{"compound": "MoReS4", "system": "nanosheet", "method": "DFT-LDA", "average DOS within approximately ±0.2 eV of the Fermi level [states/eV per atom]": 0.493}
{"compound": "NbWSSe3", "space_group": "P3m1", "method": "rev-vdW-DF2", "average DOS within approximately ±0.2 eV of the Fermi level [states/eV per atom]": 0.498}
{"compound": "Zr3Nb3C4", "space_group": "P3m1", "method": "PET-OMAD-S (machine-learned potential)", "softest optical mode frequency at q = 0 (negative if unstable) [cm⁻¹]": -42.32}
{"compound": "CdZn4O5", "space_group": "I-4m2", "method": "GGA-PBEsol", "mean atomic volume [Å³/atom]": 12.6}
{"compound": "Hf3Ge3N8", "space_group": "C2", "method": "AM05", "average electron effective mass [m_e]": 0.68}
{"compound": "La2PbHfO6", "space_group": "P4/mmm", "method": "r²SCAN", "volumetric mass density [g/cm^3]": 8.227, "lattice constant a [Å]": 4.222}
{"compound": "Sc2AlN3", "space_group": "Immm", "system": "+3% biaxial strain in the (001) plane, other dimensions held", "method": "DFT-LDA", "hole effective mass (harmonic mean over directions) [m_e]": 0.433, "ΔE vs. the undeformed cell [meV per atom]": 30.69, "mean biaxial stress (tension positive) [GPa]": 15.26}
{"compound": "Ta2WMo2C5", "space_group": "P3m1", "system": "+3% biaxial strain in the (0001) plane", "method": "GGA-PBE", "average DOS within approximately ±0.2 eV of the Fermi level [states/eV per atom]": 0.421}
{"compound": "SbGaNAs", "space_group": "R3m", "method": "GGA-PBE", "average DOS within approximately ±0.2 eV of the Fermi level [states/eV per atom]": 0.389, "Fermi velocity averaged over the Fermi surface [10⁵ m/s]": 5.424}
{"compound": "rocksalt hafnium(III) nitride", "space_group": "Fm-3m", "system": "P = 4.5 GPa", "method": "GGA-PBE", "average DOS within approximately ±0.2 eV of the Fermi level [states/eV per atom]": 0.307, "Fermi velocity averaged over the Fermi surface [10⁵ m/s]": 10.82, "unscreened plasma energy averaged over polarisation directions [eV]": 9.219, "product of resistivity and electron mean free path, averaged over directions [10⁻¹⁶ Ω m²]": 6.568, "observed": "HfN (Fm-3m): plasma energy = 8.01 eV (film, 295 K, Drude-Lorentz fit to published optical spectra)"}
{"compound": "WMoS3Se", "space_group": "P3m1", "method": "rev-vdW-DF2", "calculated minimum direct energy gap [eV]": 1.156}
{"compound": "Ga5AlN6", "space_group": "R3", "method": "r²SCAN", "calculated energy band gap [eV]": 2.71}
{"compound": "GeSiO4", "space_group": "Cmmm", "system": "+2% uniaxial strain along [100], other dimensions held", "method": "HSE06@PBE", "calculated energy band gap [eV]": 4.43}
{"compound": "Sc2InAlN4", "space_group": "Cm", "method": "DFT-LDA", "hole effective mass (harmonic mean over directions) [m_e]": 0.469}
{"compound": "CuTiO2", "space_group": "R3m", "method": "r²SCAN", "mean atomic volume [Å³/atom]": 10.1}
{"compound": "HfS2 (hafnium(IV) sulfide)", "system": "nanosheet, in-plane εxx = εyy = +1.5%", "method": "MS2", "VBM depth below vacuum [eV]": 6.78}
{"compound": "VMnP", "space_group": "P4/nmm", "system": "biaxial ε∥ = +2%, (110) plane", "method": "GGA-PBE", "net spin moment [μB/atom]": 0.36}
{"compound": "ordered Sn0.75Si0.25O2", "space_group": "C2/m", "system": "biaxial ε∥ = +1%, (001) plane", "method": "r²SCAN", "hole effective mass (harmonic mean over directions) [m_e]": 1.513, "ΔE vs. the undeformed cell [meV per atom]": 2.079, "mean biaxial stress (tension positive) [GPa]": 3.309}
{"compound": "Fe3PtNi3", "space_group": "R3m", "system": "-2.4% biaxial strain in the (0001) plane", "method": "EAM (force field)", "ΔE vs. the undeformed cell [meV per atom]": 14.65, "mean biaxial stress (tension positive) [GPa]": -8.931}
{"compound": "Li4WO4", "space_group": "I4/m", "method": "GGA-PBEsol", "mean atomic volume [Å³/atom]": 10.3}
{"compound": "ordered Si0.125Ge0.875", "space_group": "P-43m", "system": "biaxial ε∥ = -0.8%, (111) plane", "method": "PET-OMAD-S (machine-learned potential)", "softest optical mode frequency at q = 0 (negative if unstable) [cm⁻¹]": 71.33}
{"compound": "W2MoS4Se2", "space_group": "P3m1", "system": "uniaxial strain ∥ [0001]: +1%", "method": "GFN1-xTB (tight binding)", "hole effective mass (harmonic mean over directions) [m_e]": 0.835, "ΔE vs. the undeformed cell [meV per atom]": 0.383, "uniaxial stress (tension positive) [GPa]": 0.680}
{"compound": "Y3Sc4N7", "space_group": "C2/m", "system": "C2/m site ordering, fraction of unlike pairs = 43%", "method": "PET-OMAD-S (machine-learned potential)", "E_rel (reference: C2/m ordering, 48% unlike pairs) [meV per atom]": -0.867}
{"compound": "ordered Sc0.5In0.5N", "space_group": "C2/m", "method": "GGA-PBE", "mean atomic volume [Å³/atom]": 12.3}
{"compound": "Al2WMo", "space_group": "C2/m", "system": "-2% biaxial strain in the (001) plane", "method": "PET-MAD-S 1.6 (machine-learned potential)", "ΔE vs. the undeformed cell [meV per atom]": 15.44, "mean biaxial stress (tension positive) [GPa]": -8.326}
{"compound": "CaGaSiH", "space_group": "P3m1", "method": "DFT-LDA", "mean atomic volume [Å³/atom]": 15.9, "observed": "volume = 17.26 Å³/atom (diffraction)"}
{"compound": "SiGe", "space_group": "R3m", "system": "+1.6% biaxial strain in the (0001) plane", "method": "PET-MAD-S 1.6 (machine-learned potential)", "mean atomic volume [Å³/atom]": 21.9}
{"compound": "PbSi5N8", "space_group": "F-43m", "method": "GFN1-xTB (tight binding)", "hole effective mass (harmonic mean over directions) [m_e]": 0.713, "Hill shear modulus [GPa]": 136.7, "E_VRH [GPa]": 334.2, "elastic stiffness c11 [GPa]": 356.4, "elastic stiffness c12 [GPa]": 122.9}
{"compound": "Hg5S3Se2", "space_group": "R3m", "method": "Stillinger-Weber (force field)", "mean atomic volume [Å³/atom]": 26.3}
{"compound": "SnGeSi2O8", "space_group": "Imm2", "system": "-1% biaxial strain in the (010) plane", "method": "SevenNet-0 (machine-learned potential)", "ΔE vs. the undeformed cell [meV per atom]": 3.848, "mean biaxial stress (tension positive) [GPa]": -6.631}
{"compound": "PtBi2 (platinum dibismuthide)", "space_group": "I4/mmm", "system": "biaxial ε∥ = -1%, (001) plane", "method": "PBE+D3(BJ)", "lattice constant a [Å]": 3.360, "unit-cell edge length c [Å]": 12.77, "volumetric mass density [g/cm^3]": 14.13, "average nearest-neighbour interatomic distance [Å]": 2.966, "shortest Bi–neighbor distance in the first coordination shell [Å]": 2.966, "maximum distance from Bi to its first-shell neighbors [Å]": 2.966, "observed": "unstrained PtBi2 (pyrite, Pa-3): density = 13.526 g/cm³ (298 K)"}
{"compound": "CuGaSn2O6", "space_group": "R3", "method": "GGA-PBE", "mean atomic volume [Å³/atom]": 11.9}